DFT results

compound; symmetry; case; functional; remark; result; expt.
luzonite-type In0.25Ga0.75P; -; -; LDA; doubtful: it includes the strain energy of another functional's geometry; mixing energy relative to InP and GaP in the F-43m structure 21.87 meV per atom; -
tetragonal ordered Ga0.5Al0.5Sb; P-4m2; +2.25% biaxial strain in the (001) plane; PET-OMat-S+D3(BJ) (machine-learned potential); -; mean atomic volume 30 A^3/atom; -
hexagonal trisodium phosphide; P6_3/mmc; +2% biaxial strain in the (0001) plane, other dimensions held; PBEsol; -; lowest zone-center optical phonon frequency (negative if imaginary) 88.31 1/cm; -
cubic dipalladium silicide; Fm-3m; -; PET-OMAD-S (machine-learned potential); -; "polycrystalline shear modulus in the Voigt-Reuss-Hill approximation 34.82 GPa; VRH Young's modulus 97.93 GPa; isotropic Poisson ratio (VRH) 0.406; vL (polycrystal) 4.983 km/s; isotropic aggregate VS 1.982 km/s; Debye temperature derived from elastic moduli 270.8 K"; Pd2Si (P-62m): Debye temperature = 337 K (calorimetric, low-temperature specific heat)
cubic ordered Na0.75Li0.25Cl; Pm-3m; -; PBE; -; mean atomic volume 22 A^3/atom; -
rock salt baria; Fm-3m; -; PBE; -; "isotropic Poisson ratio (VRH) 0.282; vL (polycrystal) 4.454 km/s; isotropic aggregate VS 2.453 km/s; Debye temperature derived from elastic moduli 292.2 K"; Poisson's ratio = 0.297 (isotropic average of measured elastic constants), longitudinal speed of sound = 4.523 km/s (rock salt, 298 K, adiabatic, Hill average of single-crystal constants, ultrasonic pulse), transverse speed of sound = 2.436 km/s (rock salt, single crystal, 298 K, Hill average from single-crystal constants, ultrasonic pulse), Debye temperature = 291.6 K (rock salt, 298 K, from elastic constants, Hill average of single-crystal constants)
tetragonal ordered AlP0.25As0.75; I-42m; -; HSE06@PBE; -; theoretical E_gap 2.0 eV; -
cubic NbRuSb; F-43m; on the lattice of NbFeSb; LDA; -; theoretical E_gap 0.2 eV; -
tetragonal CoMoSi4; P4/mmm; -; PBE; -; mean atomic volume 13 A^3/atom; -
hexagonal CaPt5; P6/mmm; -; PET-OMAD-S (machine-learned potential); -; "single-crystal elastic constant C44 84.88 GPa; isotropic Poisson ratio (VRH) 0.301; vL (polycrystal) 4.353 km/s; isotropic aggregate VS 2.321 km/s; Debye temperature derived from elastic moduli 295.7 K"; -
rhombohedral ordered Sc0.5In0.5N; R3m; at 5 GPa; LDA; -; theoretical E_gap 1.4 eV; -
B2PSb; R3m; +1% biaxial strain in the (0001) plane; GW (G0W0@PBE); -; theoretical direct band gap 2.036 eV; -
tetragonal ordered Sc0.5Ga0.5N; P-4m2; -; PBEsol; -; "density ρ 4.641 g/cm3; mean nearest-neighbour distance 2.012 Å; lattice constant a 3.300 Å; unit cell dimension c 9.378 Å; average Sc-site bond length (4 nearest neighbors) 2.076 Å"; -
trigonal Ir2RhAg; P3m1; -; r2SCAN; -; incompressibility 246 GPa; -
rhombohedral SrCAs2; R-3m; -; PBEsol; without LO-TO splitting; highest optical phonon frequency at Γ 1099 1/cm; -
HfTiGe2; P4/mmm; -; PBEsol; -; "D(E) averaged from about 0.2 eV below to about 0.2 eV above EF 0.292 states/eV per atom; Fermi velocity averaged over the Fermi surface 3.530 10⁵ m/s; polycrystalline shear modulus in the Voigt-Reuss-Hill approximation 40.49 GPa; VRH Young's modulus 109.2 GPa; single-crystal elastic constant C11 177.1 GPa; single-crystal elastic constant C12 146.4 GPa"; -